First-principles data

When Nb (Im-3m) is measured, a = 3.3 Å (bcc, 273 K).
Q: What does r²SCAN give for niobium metal (Nb) in Im-3m, no. 229?
A: The a-axis lattice constant is 3.305 angstrom.

Task: estimate the r²SCAN result for gallium substituting for aluminum (Ga_Al) in Sr3AlAs3 in Cmce, no. 64 (1/4 substitution).
Answer: a-axis lattice constant 19.25 angstrom, lattice parameter b 6.585 angstrom, c 12.75 angstrom, ⟨d⟩ from the doped site to its 4 NNs 2.509 angstrom and volume change per atom -0.024 %

As measured, TiO2 (C2/m) has a = 12.197, b = 3.754, c = 6.535 Å (on the paper's own axes) and a density of 3.73 g/cm³ (TiO2(B), monoclinic).
Q: What does PBE give for titania-B?
A: The a-axis lattice constant is 12.29 angstrom, the lattice parameter b is 3.763 angstrom, the c is 6.627 angstrom, the density is 3.620 g cm⁻³, the average nearest-neighbor distance is 1.866 angstrom and the cell angle beta (conventional cell) is 107.0 degrees.

Q: What does r²SCAN give for SbTiO3 in R3m?
A: The a-axis lattice constant is 5.777 angstrom, the c is 7.101 angstrom, the density is 5.282 g cm⁻³, the average nearest-neighbor distance is 1.978 angstrom and the minimum interatomic distance is 1.965 angstrom.

Q: What does PBEsol give for nitrogen substituting for oxygen (N_O) in Ba2TiPbO6 in Fm-3m, no. 225 (16.7% N-doped)?
A: The a-axis lattice constant is 8.311 angstrom, the ⟨d⟩ from the doped site to its 2 NNs is 2.090 angstrom and the volume change per atom is 1.974 %.

Q: What does rev-vdW-DF2 give for GeBi2Se2Te2 in R3m?
A: The a-axis lattice constant is 4.234 angstrom, the c is 40.39 angstrom, the density is 7.180 g cm⁻³, the average nearest-neighbor distance is 2.949 angstrom and the mean spacing of neighbouring layers is 13.46 angstrom.

Q: What does PBE give for bismuth substituting for silicon (Bi_Si) (next to 4 Si) in SnSi7 in P-43m, no. 215 (1/28 substitution)?
A: The a-axis lattice constant is 5.656 angstrom, the ⟨d⟩ from the doped site to its 4 NNs is 2.705 angstrom and the volume change per atom is 2.297 %.

Task: estimate the rVV10 result for fluorine substituting for oxygen (F_O) (next to 4 Ge) in SnGeO2 in P4/nmm, no. 129 (1/16 substitution).
Answer: a-axis lattice constant 3.789 angstrom, c 9.291 angstrom, ⟨d⟩ from the doped site to its 4 NNs 2.312 angstrom and volume change per atom -0.931 %

Task: estimate the PBEsol result for HgZnO2 in R3m, no. 160.
Answer: a-axis lattice constant 3.331 angstrom and c 17.80 angstrom

Q: What does PBE give for germanium substituting for phosphorus (Ge_P) in aluminium phosphide (AlP) in Imm2, no. 44 (1-in-16 doping, with +0.8% equibiaxial strain parallel to (110))?
A: The a-axis lattice constant is 3.894 angstrom, the lattice parameter b is 3.924 angstrom, the c is 5.550 angstrom, the ⟨d⟩ from the doped site to its 4 NNs is 2.460 angstrom and the volume change per atom is 0.504 %.

Q: What does PBEsol give for bismuth substituting for antimony (Bi_Sb) in trisodium antimonide (Na3Sb) in Cmcm, no. 63 (1-in-8 doping, with -1.2% equibiaxial strain parallel to (11-20))?
A: The a-axis lattice constant is 5.365 angstrom, the lattice parameter b is 9.077 angstrom, the c is 9.317 angstrom, the ⟨d⟩ from the doped site to its 11 NNs is 3.293 angstrom and the volume change per atom is 0.328 %.

Q: What does PBEsol give for CuCrOS in Pm, no. 6?
A: The a-axis lattice constant is 5.447 angstrom, the lattice parameter b is 3.182 angstrom and the c is 5.801 angstrom.

Task: estimate the PBEsol result for Ge3Si in P3m1, no. 156.
Answer: a-axis lattice constant 3.960 angstrom and c 13.05 angstrom

Q: What does PBE+D3(BJ) give for In2TeSe in R3m, no. 160?
A: The a-axis lattice constant is 4.204 angstrom and the c is 25.35 angstrom.

Q: What does PBE give for TiSiC2 in P3m1?
A: The a-axis lattice constant is 3.211 angstrom, the c is 10.59 angstrom, the density is 3.510 g cm⁻³, the average nearest-neighbor distance is 1.941 angstrom and the minimum interatomic distance is 1.873 angstrom.

Task: estimate the PBE result for Si substituting for P (site 1 of 4) in Ga3BP4 in R3m (6.25% Si).
Answer: a-axis lattice constant 3.720 angstrom, c 37.10 angstrom, ⟨d⟩ from the doped site to its 4 NNs 2.269 angstrom and volume change per atom 0.005 %